Task: estimate the r2SCAN+U result for Ni$_3$MoO$_6$ (No. 146).
Answer: magnetization M 0.0 μB/atom

Task: estimate the r2SCAN result for La2NiTcO6 (P21/c).
Answer: magnetization M 0.0 μB/atom

Q: What does r2SCAN give for MgMnF6 (R-3) (remark: the magnetic order is undecided)?
A: The magnetization M is 0.4 μB/atom.

Q: What does a learned potential, on a structure that the potential relaxed and DFT didn't give for La$_2$CoSb$_3$ (No. 11)?
A: The equilibrium volume V$_0$ from ML force field relaxation only (no DFT relaxation) is 27.70 Å³ per atom, the MLFF formation energy E$_{form}$ of the MLFF-optimised structure without DFT re-optimisation is -0.925 eV per atom and the ML-potential decomposition energy (negative if stable, structure relaxed by the potential and not by DFT) is 102 meV/atom.

Task: estimate the r2SCAN result for NiTi3N4 (P21/m) (remark: the magnetic order is undecided).
Answer: largest atomic magnetic moment 0.77 Bohr magnetons, magnetization 0.00 T, abs(P(E$_F$)) 0.00 % and energy advantage of parallel spin alignment over the best alternative arrangement -2.3 meV per magnetic atom

Task: estimate the r2SCAN result for MgHfVN$_3$ (No. 12).
Answer: volumetric mass density 7.94 g/cc, cohesive energy 6.00 eV per atom and density of states at the Fermi level 0.082 per eV per atom

Task: estimate the r2SCAN result for TlAlTe2 (I-42d).
Answer: V/N 35 Å³ per atom

Q: What does r2SCAN give for LiNbO3-type FeInO$_3$?
A: The V/N is 11 Å³ per atom.
As measured, FeInO3 (P63/mmc) has a volume of 11.67 Å³/atom (296 K, diffraction).

Task: estimate the HSE06+D3 result for HfTe2O5F2 (Cmme).
Answer: magnetization M 0.0 μB/atom

Q: What does PBEsol+DMFT at 600 K with J = 0.57 eV and a fixed double counting, paramagnetic give for Ta$_3$Mn$_3$C (No. 123) (j: 0.57, double counting: fixed, bands: pbesol, kelvin: 600)?
A: The paramagnetic DMFT band gap is 0.0 eV, the mass renormalisation factor within DMFT is 2.46, the coefficient of the T-linear electronic heat capacity per formula unit in DMFT is 70.5 mJ/(mol K²), the maximum single-axis long-lived local moment of the paramagnetic phase from DMFT is 1.75 Bohr magnetons and the maximum instantaneous local moment along a single axis (DMFT) is 2.59 Bohr magnetons.

Task: estimate the r2SCAN, Reuss's bound at 300 K result for TaCo3 (P63/mmc).
Answer: bulk modulus (Reuss bound) at 300 K calculated with r²SCAN 199.2 GPa

Q: What does r2SCAN give for Hf$_2$TaWTc$_3$Zn (No. 99)?
A: The magnetization M is 0.0 μB/atom.

Task: estimate the r2SCAN result for HfVZn$_2$ (No. 44).
Answer: magnetization M 0.0 μB/atom

Q: What does r2SCAN give for VO$_2$F (No. 5)?
A: The formation energy per atom is -2.6 eV per atom.

Q: What does r2SCAN give for NaWSi2 (I4/mmm)?
A: The magnetization M is 0.0 μB/atom.

Task: estimate the r2SCAN result for BaZr(BO$_3$)$_2$ (No. 167).
Answer: formation energy per atom -3.2 eV per atom

Q: What does r2SCAN+U give for Cu$_5$MnO$_4$ (No. 71)?
A: The largest atomic magnetic moment is 4.01 Bohr magnetons, the magnetization is 0.29 T and the energy advantage of parallel spin alignment over the best alternative arrangement is -39 meV per magnetic atom.

Task: estimate the r2SCAN+rVV10 result for KMgAlIrO$_6$ (No. 149).
Answer: volumetric mass density 4.45 g/cc, formation energy with respect to competing phases 112 meV/atom and cohesive energy 5.11 eV per atom

Q: What does r2SCAN give for the (10-13) surface of Nb2W3Mo4 (P-3m1)?
A: The surface energy is 3.1 J m-2.

Task: estimate the r2SCAN+U+rVV10 result for BiCoMn$_2$O$_6$ (No. 14).
Answer: V/N 11 Å³ per atom

Q: What does r2SCAN give for AgGeF$_3$ (No. 14)?
A: The formation energy per atom is -1.9 eV per atom.

Task: estimate the r2SCANh result for Ba$_2$Sm$_2$ZnMn$_2$TiO$_{11}$ (No. 1).
Answer: formation energy per atom -2.9 eV per atom

Q: What does r2SCAN give for Co$_7$PtB (No. 216)?
A: The B$_0$ is 225 GPa.

Q: What does r2SCAN give for CuMgMo$_2$N$_3$ (No. 187)?
A: The V/N is 11 Å³ per atom.

Q: What does r2SCAN give for TiAg (No. 164)?
A: The formation energy per atom is 0.1 eV per atom.
Measurements on TiAg (P4/nmm) find a formation enthalpy of -3.199 kJ/mol (powder, direct synthesis calorimetry).

Q: What does HSE06 give for ScMgCF (No. 186)?
A: The theoretical smallest direct gap is 2.79 eV.

Q: What does r2SCAN give for SnGeC (P-3)?
A: The V/N is 22 Å³ per atom.

Q: What does r2SCAN give for La$_3$Ti$_4$N$_8$ (No. 139)?
A: The shear modulus is 75 GPa and the Young's modulus is 197 GPa.

Task: estimate the r2SCAN result for Ba3Zn3Bi4 (Pnma).
Answer: V/N 33 Å³ per atom

Task: estimate the r2SCAN result for Ir$_2$Si$_3$S$_3$ (No. 148).
Answer: V/N 17 Å³ per atom

Q: What does r2SCAN+rVV10 give for LaRuF$_7$ (No. 19)?
A: The formation energy per atom is -3.1 eV per atom.

Q: What does r2SCAN+rVV10 give for a (01$\bar{1}$3)-oriented surface of Tl$_2$O (No. 164)?
A: The surface energy is 0.3 J m-2.